How well do first-principles methods describe Tl2Ba2O5 (Pnma)?

### Volume
| source | value | notes |
|---|---|---|
| experiment | 18.17 Å³/atom | diffraction |
| r²SCAN | 18.37 Å³/atom | calculated |